DFT results

According to r²SCAN, Ca2Cu3PdGe2P2 (space group C2) (+2.4% biaxial strain in the (001) plane) has an average volume per atom of 17.1 Å³ per atom.
At the rev-vdW-DF2 level, Bi2Si3S9 (space group P63/m) shows a directionally averaged hole effective mass (harmonic mean) of 2.490 m₀.
At the HSE06 level, CsMnC3N3 (space group Fm-3m) (ε_[111] = -0.75%, uniaxial) shows a magnetization M of 0.12 μB per atom.
According to LDA, CrNi3S4 (space group P-43m) has an average volume per atom of 16.2 Å³ per atom.
According to r2SCAN+D3(BJ), C12F8N4O2 (space group C2/m) has an average volume per atom of 11.6 Å³ per atom.
According to HSE06+D3(BJ), CN6O (space group Pnma) (at a pressure of 1 GPa) has a theoretical smallest valence-to-conduction band gap at the same k-point of 4.780 eV and a 50th-percentile optical transition energy of 7.776 eV.
At the LDA level, Au2SnSb2 (space group R-3m) ((0001) biaxial strain, ε = -1.5%) shows an average volume per atom of 22.8 Å³ per atom.
According to BLYP, Au2Si (space group Fm-3m) has a bulk modulus K of 87 GPa.
According to HSE06, ordered PbS0.125Se0.875 (space group P-6m2) has an average volume per atom of 35.5 Å³ per atom.
At the PBEsol level, TaRh2Al (space group P4/mmm) (ε_[110] = -2%, uniaxial) shows an average volume per atom of 14.2 Å³ per atom.
According to BEEF-vdW, Pt3Ni5 (space group I-4m2) (lattice fixed to that of Pt3Pd5) has a magnetization M of 0.64 μB per atom.
According to r²SCAN, V6NiGe (space group Pm-3) has a DOS near E_F (about ±0.2 eV) of 1.018 states/eV per atom, a spin polarisation near the Fermi level of 24.64 % and a largest local spin magnetic moment μ_spin of 0.395 μB.
According to r²SCAN, ordered Sn1.5Si1.5N4 (space group C2) (+1.5% strain along [001], no Poisson relaxation) has an effective mass of electrons of 0.26 m₀.
At the PET-OMat-S (machine-learned potential) level, Sr2CuPd3P4 (space group P-4m2) ((001) biaxial strain, ε = +1.5%) shows an average volume per atom of 18.4 Å³ per atom.
At the r²SCAN level, La2ScSn2 (space group Immm) shows a Debye temperature (elastic) of 264.0 K.
At the vdW-DF level, SnC2N2Se2 (space group P-1) (at a pressure of 2 GPa) (remark: doubtful) shows a directionally averaged hole effective mass (harmonic mean) of 0.582 m₀.
At the SOGGA level, Fe2Co2Pd3 (space group R3m) shows a magnetization M of 1.41 μB per atom.
According to SevenNet-l3i5 (machine-learned potential), SrZrSb (space group I4/mmm) has an E_form of -0.66 eV/atom.
According to LDA, Zr4SiCdC2 (space group P-6m2) has a DOS near E_F (about ±0.2 eV) of 0.539 states/eV per atom.
At the r²SCAN level, Ba2LaRuO6 (space group R-3) (ε_[0001] = +3%, uniaxial) shows a largest local spin magnetic moment μ_spin of 2.101 μB, a strain-induced change in total energy of 3.802 meV per atom and an axial stress under uniaxial loading (tensile positive) of 2.483 GPa. In the lab, unstrained Ba2LaRuO6 (P-1) shows an ordered moment of 1.96 μB (powder, for Ru, neutron diffraction).
According to HSE06+D3, O1-nickel(IV) oxide (ε_[0001] = -3%, uniaxial) has a theoretical band-gap energy of 2.55 eV.
According to AM05, cubic SnTiO3 (space group Pm-3m) (started as Pm-3m) (remark: doubtful: it includes the strain energy of another functional's geometry) has a structural energy difference relative to the P4mm form of 88.44 meV per atom.
According to PET-OMat-S (machine-learned potential), B4Al3Sb4As3 (space group Imm2) has a Debye temperature (elastic) of 335.8 K.
According to PET-OMAD-S+D3(BJ) (machine-learned potential), SnBiSe3 (space group R-3) has an E_form of -0.30 eV/atom.
According to PBEsol, ordered In0.5Ga0.5Se (space group P42/m) (remark: without LO-TO splitting) has a highest Γ-point phonon frequency of 289 1/cm.
According to r2SCAN+D3(BJ), HfZrPtS3Se3 (space group Cm) has a D_calc of 6.556 g cm⁻³, a mean distance to the closest neighbouring atom of 2.504 Å, a unit-cell parameter a of 18.36 Å, a b of 3.683 Å, a c-axis lattice parameter of 5.979 Å and a β angle of the conventional unit cell of 91.35 deg.
According to r²SCAN, C4N5S3 (space group P-1) has a DOS near E_F (about ±0.4 eV) of 0.183 states/eV per atom.
At the rev-vdW-DF2 level, Cr2Ga2SeS5 (space group Cm) (spins ferromagnetic) shows an E_form of -0.74 eV/atom.
At the r2SCAN+SOC level, LuScMn4C4 (space group F222) ((001) biaxial strain, ε = +1.2%) shows a DOS near E_F (about ±0.2 eV) of 0.714 states/eV per atom.
At the SevenNet-l3i5 (machine-learned potential) level, Cu2MgGeS2Te2 (space group C2) (remark: without LO-TO splitting) shows a highest Γ-point phonon frequency of 339 1/cm.
At the PET-OMAD-S (machine-learned potential) level, Ga2InPAs2 (space group P3m1) ((0001) biaxial strain, ε = +3%) shows a strain-induced change in total energy of 17.11 meV per atom and a ⟨σ_∥⟩ (tension positive) of 3.685 GPa.
At the PBEsol level, NiAs-type AlAs (space group P63/mmc) (+2% uniaxial strain along [0001]) shows a theoretical band-gap energy of 0.00 eV. In the lab, unstrained AlAs (zincblende, F-43m) shows a band gap of 2.15 eV (298 K).